compound; space group; system; theory; remark; IP (HSE06, most stable facet) [eV]; electron affinity (EA) from the HSE06 hybrid functional [eV]; lab value
MoW3Ta3LaSe14; P-6; (0001)-oriented surface; HSE06, as a correction to r2SCAN+rVV10; -; 3.39; 1.98; -
SnCdLi2S4; C2; (001)-oriented surface; HSE06, as a correction to r2SCAN+rVV10; -; 7.34; 4.45; -
Ga2Zn6HgS9Cl2; Imm2; (010)-oriented surface; HSE06, as a correction to r2SCAN+rVV10; -; 7.87; 5.21; -
Bi2Ag2SeS3; Imm2; (010)-oriented surface; HSE06, as a correction to r2SCAN+rVV10; the crystal distorts in a learned potential; 4.51; 4.04; -
NbCa4Li10NaSi4S20; I-42m; (001)-oriented surface; HSE06, as a correction to r2SCAN+rVV10; from the mean of two faces 1.1 eV apart; 6.59; 3.95; -
GaAc2N3; P21/c; (100)-oriented surface; HSE06, as a correction to r2SCAN+rVV10; about 1.4 eV more on a face of like energy; 2.49; 0.01; -
HgInGaS4; I-4; (100) surface; HSE06, as a correction to r2SCAN+rVV10; -; 7.38; 4.93; -
CdHgGeS4; Pc; (110)-oriented surface; HSE06, as a correction to r2SCAN+rVV10; -; 6.76; 4.08; -
Sn2CdHgLi4S8; P1; (010)-oriented surface; HSE06, as a correction to r2SCAN+rVV10; -; 6.83; 3.84; -
zinc(II) oxide; -; (10-10)-oriented surface; HSE06, as a correction to r2SCAN+rVV10; -; 7.03; 4.48; ionisation energy 7.82 eV ((10-10) face), electron affinity 4.6 eV (single crystal, (10-10) face, sputtered and annealed, extrapolated to time zero after annealing, ARUPS)
ReHf2N5; Pnnm; (101)-oriented surface; HSE06, as a correction to r2SCAN+rVV10; a learned potential puts a cut that couldn't be used 0.25 J/m² lower; 6.71; 3.90; -
AlCd2Mg2LiTe6; C222; (101)-oriented surface; HSE06, as a correction to r2SCAN+rVV10; -; 6.10; 3.40; -